formula; space group; case; functional; remark; result; observed
Mo3Ge2Sn; P3m1, no. 156; -; mBEEF; doubtful: it includes the strain energy of another functional's geometry; energy of formation 0.63 eV per atom; -
Cs4Na2Li2TeSe3; Fmm2, no. 42; -; PET-OMat-S (machine-learned potential); without LO-TO splitting; top optical phonon 264 cm⁻¹; -
SrZrO3; R-3c, no. 167; -; DFT-r2SCAN; -; volume 13.9 Å³ per atom; SrZrO3 (Pnma): volume = 13.79 Å³/atom (diffraction)
V3Li; Cmmm, no. 65; -; MS-B86bl; -; volume 14.1 Å³ per atom; -
CdHfSb; P4/nmm; -; DFT-r2SCAN; -; volume 23.5 Å³ per atom; -
ZrNiAuAl; P-6m2, no. 187; -; DFT-HSE06; doubtful: it includes the strain energy of another functional's geometry; energy of formation -0.64 eV per atom; -
K6O2S; P-31m; -; DFT-PBEsol; -; calculated smallest direct gap 0.921 eV; -
Mo2CuC; P6_3/mmc, no. 194; cell parameters taken from Nb2CuC; WC; -; density of states within about 0.2 eV of the Fermi level 0.586 states/eV per atom; -